HSE03 gives Nb3TiC2Ge2 (P3m1, No. 156) a calculated bandgap of 0.00 eV. QSGW predicts that SnSi3 (R3m) (+1.6% biaxial strain in the (0001) plane) has a calculated bandgap of 0.91 eV. HSEsol predicts that HfZrMoN2 (R3m) has a calculated bandgap of 0.00 eV. r2SCAN+SOC predicts that ordered Cd0.25Hg0.75Se0.5S0.25Te0.25 (Cm, No. 8) has a calculated bandgap of 0.00 eV. GGA-PBEsol gives MgZnO2 (Pmmn) (+3% biaxial strain in the (100) plane, other dimensions held) a calculated bandgap of 2.02 eV. Experimentally, MgZnO2 (alloy, P63mc) has a band gap of 4.5 eV (film). HSE gives Mg3NSb (Pm-3m, No. 221) a calculated bandgap of 1.40 eV. Experimentally, Mg3NSb (Pm-3m) has a smallest direct gap of 1.3 eV (film, 295 K, optical absorption onset). WC gives K2H2S (C2/c, No. 15) a calculated bandgap of 3.73 eV. AM05 gives Ni2AuSn (Fm-3m) a calculated bandgap of 0.00 eV. B3LYP predicts that CdHg2S3 (P3m1, No. 156) has a calculated bandgap of 1.04 eV. HSE gives ordered Mg0.75Zn0.25O (P3m1, No. 156) a calculated bandgap of 3.85 eV. HISS predicts that Zn5S2Se2Te (R3m) has a calculated bandgap of 1.66 eV. DD-r2SCANH gives MgGa2GeO6 (R3, No. 146) a calculated bandgap of 6.36 eV. HSE12s gives Cu2GeTe3 (P31m) a calculated bandgap of 0.00 eV. rVV10 predicts that Ge2Se3 (R-3, No. 148) has a calculated bandgap of 0.00 eV. Experiment gives Ge2Se3 (amorphous) an optical gap of 1.8 eV. WC gives Al4NP2As (P-4m2) a calculated bandgap of 0.87 eV. r²SCAN predicts that V3IrRh2 (C2/m) has a calculated bandgap of 0.00 eV. HSE gives Mg2Zn2SnSiO8 (C2/m) a calculated bandgap of 4.37 eV. mBEEF predicts that MgAgAs-type TiPtGe (biaxial ε∥ = -0.8%, (001) plane) has a calculated bandgap of 1.04 eV. DD-RSH-CAM predicts that PbZrO3 (R-3, No. 148) has a calculated bandgap of 4.66 eV. GGA-PBEsol gives ordered Rb0.5K0.5Sr0.75Ca0.25As (Fmm2, No. 42) a calculated bandgap of 0.87 eV. GGA-PBEsol predicts that RbHS (I4mm, No. 107) (fixed CsHS cell) has a calculated bandgap of 2.60 eV. rev-vdW-DF2 predicts that Sr3Zn3BiAs2H3 (R3, No. 146) (at 5 GPa) has a calculated bandgap of 1.05 eV. DD-PBE0 predicts that MgC2 (P42/mnm, No. 136) has a calculated bandgap of 4.36 eV. evGW0@r2SCAN predicts that Cd2Mg3ZnTe6 (P1, No. 1) has a calculated bandgap of 2.86 eV.